[DFT-HSE06] MgPt2Zn3 (P6/mmm): calculated bandgap energy = 0.00 eV
[SCAN] Y₂AlInBr₈ (P-1): calculated bandgap energy = 1.87 eV
[GW (G0W0@r²SCAN)] Ga7P5As2 (R3m): calculated bandgap energy = 1.86 eV
[evGW0@r²SCAN] HfZr₂GeO₈ (Cmm2): calculated bandgap energy = 4.37 eV
[DFT-HSE06] NiTeSe (P3m1), on the lattice of PdTeSe: calculated bandgap energy = 0.00 eV
[DFT-HSE06] CaSnO3 (Cmcm), +2% uniaxial strain along [100], other dimensions held: calculated bandgap energy = 4.06 eV [lab value: unstrained CaSnO3 (Pnma): band gap 4.6 eV (powder, diffuse reflectance)]
[DFT-HSE06] ScHfTaO₆ (P4₂nm), +1.5% [100] uniaxial strain: calculated bandgap energy = 5.01 eV
[DFT-HSE06] Os6AlSi (P4/mmm), on the lattice of Ni6AlSi: calculated bandgap energy = 0.00 eV
[HISS] MgRhSb (F-43m): calculated bandgap energy = 0.00 eV
[r²SCAN+rVV10] r-BN (R3m), +2% biaxial strain parallel to (0001): calculated bandgap energy = 4.49 eV [lab value: unstrained BN (3-layer polytype, R3m): optical gap 5.95 eV (8 K, micro-photoluminescence)]
[evGW@r²SCAN] SrSb₂SnO₆ (R3): calculated bandgap energy = 5.14 eV
[DFT (LDA)] K₂GaYO₄ (P2/m), in the unit cell of K₂GaInO₄: calculated bandgap energy = 3.01 eV
[HISS] Y3GaN (Pm-3m): calculated bandgap energy = 0.00 eV
[GLLB-SC] InGa₂AlP₂As₂ (Cm): calculated bandgap energy = 1.65 eV
[DFT-HSE06] NbCu (Cmcm): calculated bandgap energy = 0.00 eV
[HSEsol] Y₂Ag₄Ga₃Si (Amm2): calculated bandgap energy = 0.00 eV
[PBEsol+DMFT] Mo2PtCu (Pmm2): calculated bandgap energy = 0.00 eV
[DFT-HSE06] MoWGe₄ (Cmmm), at p = 3 GPa: calculated bandgap energy = 0.00 eV
[DFT-r2SCAN] Ni₆In₂N (Fm-3m): calculated bandgap energy = 0.00 eV
[DFT-r2SCAN] Cs3SO4H (P-43m): calculated bandgap energy = 3.12 eV
[optB88-vdW] Sn2PbSiO8 (Cmm2), on the lattice of Sn2GeSiO8: calculated bandgap energy = 1.63 eV
[DD-RSH-CAM] Hg2CdZnTe4 (I-4): calculated bandgap energy = 0.89 eV
[HISS] Ba₃Hf₂ZrO₉ (P-3m1): calculated bandgap energy = 5.82 eV
[DFT-HSE06] Hf2MoSi6 (C222): calculated bandgap energy = 0.00 eV
[Hartree-Fock] CaGaAlSe2S2 (P21), -0.8% biaxial strain in the (010) plane: calculated bandgap energy = 8.72 eV
[DD-PBE0] SiO₂ (I4₁/amd): calculated bandgap energy = 9.78 eV [lab value: SiO2 (quartz, P3121): band gap 9.0 eV (approximate)]
[HSEsol] HfSiC₂ (Pmn2₁): calculated bandgap energy = 0.00 eV
[DFT-HSE06] ZrTiRu₂N₄ (Pmmm): calculated bandgap energy = 0.00 eV
[DFT-HSE06] NiAu₅ (Cmmm): calculated bandgap energy = 0.00 eV
[WC] Ta₂PtGa₃ (R-3m): calculated bandgap energy = 0.00 eV
[DFT-HSE06] Al2Te3 (Imm2): calculated bandgap energy = 1.77 eV [lab value: Al2Te3 (phase not stated): band gap 2.5 eV]
[DFT-HSE06] half-Heusler ScPdSb, +1% biaxial strain parallel to (001): calculated bandgap energy = 0.40 eV [lab value: unstrained ScPdSb (F-43m): band gap 0.23 eV]